DFT results

| Crystal | Space group | Case | observed | Theory | Remark | Result |
|---|---|---|---|---|---|---|
| Ga2Se5 | C2/m | (20-1) surface | - | r2SCAN+rVV10 | - | surface formation energy 0.15 J/m^2 |
| SrSI | C2/m | S on I's site | - | the study of a defect (r2SCAN+rVV10, against HSE06's band edges, with one trapped carrier's self-interaction removed) | - | defect formation energy for a midgap Fermi level, minimized over the allowed atomic chemical potentials 0.60 eV |
| CdCu4S8Sn2Zn | P-42m, #111 | - | - | r2SCAN meta-GGA | - | enthalpy of formation -0.55 eV atom⁻¹ |
| GeNp2Ru3 | R-3m, #166 | - | - | r2SCAN meta-GGA | - | volume per atom 17.5 A^3/atom |
| WC-type vanadium nitride (11-21) surface | P-6m2, #187 | - | - | r2SCAN meta-GGA | - | surface formation energy 3.63 J/m^2 |
| Al4CdMnSe8 | P-4, #81 | - | - | r2SCAN meta-GGA | - | density 4.20 g/cc; signed distance to the hull of all other phases (positive above) 1 meV atom⁻¹; E_coh 3.77 eV atom⁻¹ |
| MnCo4Ga5 | P4/mmm | - | - | r2SCAN meta-GGA | - | enthalpy of formation -0.18 eV atom⁻¹ |
| Cd3HgO4 | Pm-3m, #221 | - | - | r2SCAN meta-GGA | - | shear modulus G 40 GPa; Young's modulus of elasticity 109 GPa |
| Ba2HfO4 | I4/mmm | - | - | r2SCAN+U ΔSCF, scaled to measurement | - | estimated position of the lowest-energy 4f–5d absorption of trivalent cerium 3.53 eV |
| CaNi3 | P63/mmc | - | - | r2SCAN meta-GGA | - | volume per atom 16.5 A^3/atom |
| Th2FeB10 | Pbam | - | volume = 10.19 Å³/atom (diffraction) | r2SCAN meta-GGA | - | volume per atom 10.2 A^3/atom |
| ZrFe6Ge4 | R-3m | - | - | r2SCAN meta-GGA | - | maximum atomic magnetic moment μ_max 2.72 Bohr magnetons; μ0M 0.00 T; absolute spin polarisation at the Fermi level 0.00 %; min(E_non-FM) − EFM -14 meV per magnetic atom |
| SrAl(HAsO4)(AsO4)·2H2O | P21, #4 | - | - | r2SCAN+rVV10 | - | density 3.07 g/cc; signed distance to the hull of all other phases (positive above) 55 meV atom⁻¹; E_coh 4.51 eV atom⁻¹ |
| As4CdIn2Sn | I-42m, #121 | - | - | HSEsol | - | magnetic moment 0.00 μB per atom |
| Cd4HgO5 | R-3m, #166 | - | - | G0W0 with spin-orbit coupling | - | calculated energy band gap 1.05 eV |
| BFeTa | P-62m, #189 | - | - | r2SCAN meta-GGA | - | μ₀M (noncollinearity allowed) 0.00 T; EFM − E_min (minimum over collinear and non-collinear orders) 124 meV per magnetic atom |
| Er3P4Rh7 | C2/m, #12 | - | - | r2SCAN meta-GGA | - | enthalpy of formation -1.20 eV atom⁻¹ |
| Ti2Zn2Al | Cmmm | (111) surface | - | BEEF-vdW, on RPBE's structures | - | BEEF-vdW adsorption energy of CO -1.97 eV |
| Bi2MoO6 | Aea2, #41 | phosphorus interstitial (P_i) | - | the study of a defect (r2SCAN, against HSE06's band edges, with one trapped carrier's self-interaction removed) | - | defect formation energy for a midgap Fermi level, minimized over the allowed atomic chemical potentials -0.65 eV; interstitial E_f at EF = Eg/2 (elemental chemical potential) -3.81 eV |
| layered perovskite MoO4Sr2 | - | - | band gap = 0 eV (a metal, no gap) | HSE06 hybrid DFT | - | calculated energy band gap 0.00 eV |
| GeSc4Se3 (100) surface | I4/mmm, #139 | - | - | r2SCAN meta-GGA | - | workfunction 3.23 eV |
| As3Bi4Te (101) surface | Pm, #6 | - | - | r2SCAN+rVV10 | - | surface formation energy 0.39 J/m^2 |
| In2Te | P-3m1, #164 | pH: 7 | - | a Pourbaix diagram (r2SCAN+rVV10, with tabulated energies of ions and oxides) | - | energy above the Pourbaix hull at pH = 7 and E = 0 V 0.28 eV atom⁻¹; fraction of non-O, non-H atoms dissolved or released as gas at pH 7 and 0 V 0.00 %; volume of oxygen-bearing solid decomposition products relative to the original volume at 0 V and pH 7 0.9 |
| MgZrO3 (magnesium zirconate) | R-3, #148 | neutral zirconium vacancy (V_Zr), μ_Zr at the Zr-rich limit | - | r2SCAN meta-GGA | - | formation enthalpy 14.73 eV |
| Al4Ge2NiY | R-3m, #166 | - | - | DFT (PBEsol) | - | volume per atom 18.2 A^3/atom |
| ScGe2 (scandium digermanide) | Cmcm, #63 | - | - | r2SCAN+rVV10 | - | volume per atom 18.2 A^3/atom |
| epsilon-indium sulfide | - | - | In2S3 (β, tetragonal, spinel type, I41/amd): smallest direct gap = 2.03 eV | HSE06 hybrid DFT | - | calculated minimum direct energy gap 1.72 eV |
| ScSi (scandium monosilicide) | Pnma, #62 | - | - | r2SCAN meta-GGA | - | shear modulus G 80 GPa; Young's modulus of elasticity 192 GPa |
| AuMg2 | Pnma, #62 | - | - | r2SCAN meta-GGA | - | enthalpy of formation -0.52 eV atom⁻¹ |
| Ba24GaO36Sr11 | Pm, #6 | - | - | r2SCAN0 | the magnetic order is undecided | maximum atomic magnetic moment μ_max 0.09 Bohr magnetons; μ0M 0.01 T |
| Ca16CuO32Si7 | P1, #1 | - | - | r2SCAN meta-GGA | the magnetic order is undecided | maximum atomic magnetic moment μ_max 1.02 Bohr magnetons; μ0M 0.05 T; min(E_non-FM) − EFM 0.0 meV per magnetic atom |
| N5Rb3W2 | I41, #80 | - | - | r2SCAN meta-GGA | - | bulk modulus 35 GPa |